Calculated properties

| formula | space group | system | theory | result | measured |
|---|---|---|---|---|---|
| tetragonal MgZr2Rh | P4mm | under 6 GPa pressure | LDA (VWN) | DOS within ~0.2 eV of E_F 0.490 states/eV per atom; average electron speed at the Fermi level 4.060 10⁵ m/s | - |
| tetragonal Cu2SiO4 | I-42d | - | GGA-PBEsol | mean atomic volume 11.1 Å^3/atom | - |
| monoclinic K2Cd2OSe2 | C2/m | - | HSE | d_min(O–first shell) 2.110 Å; longest O bond length in the first coordination shell 2.110 Å | - |
| orthorhombic Ca3SiO | Imma | - | PET-OMAD-S (machine-learned potential) | mean atomic volume 20.2 Å^3/atom | Ca3SiO (Pnma): volume 20.98 Å³/atom (diffraction) |
| orthorhombic V2MoO8 | Cmm2 | +1% equibiaxial strain in (001) | r²SCAN | lattice constant a 3.678 Å; b lattice parameter 19.34 Å; crystallographic density D_x 3.734 g/cm3; avg. NN distance r_NN 1.727 Å; longest V bond length in the first coordination shell 2.015 Å | V2MoO8 (Cmm2): a = 3.62, b = 19.4, c = 4.13 Å (diffraction, on the paper's own axes) |
| Cs3BS3 | P63/m | - | GGA-PBEsol | mean atomic volume 49.4 Å^3/atom | Cs3BS3 (P21/c): volume 33.02 Å³/atom (diffraction) |
| cubic BTaO4 | F-43m | - | LDA | polycrystalline shear modulus in the Voigt-Reuss-Hill approximation 37.42 GPa; VRH-averaged elastic modulus E 103.3 GPa; elastic stiffness c11 178.9 GPa; elastic stiffness c12 126.9 GPa; elastic stiffness c44 47.74 GPa | - |
| Fe2NiSn | F-43m | - | r²SCAN | DOS within ~0.2 eV of E_F 0.412 states/eV per atom; average electron speed at the Fermi level 5.369 10⁵ m/s; spin polarization P close to the Fermi level -17.64 %; maximum local spin moment 3.021 Bohr magnetons | - |
| orthorhombic SrAgIn | Imm2 | - | HSE12s | mean atomic volume 28.3 Å^3/atom | - |
| BeGeP2 | I-42d | - | r²SCAN | heat of formation -0.34 eV per atom | - |
| orthorhombic Ti2ZnAl3 | Cmmm | - | r²SCAN | resistivity ρ at 300 K 14.7 μΩ cm | - |
| TiRu4Pt | F-43m | on the lattice of TiCo4Pt | r²SCAN | min. optical phonon freq. at Γ (imag. as negative) -143.4 cm⁻¹ | - |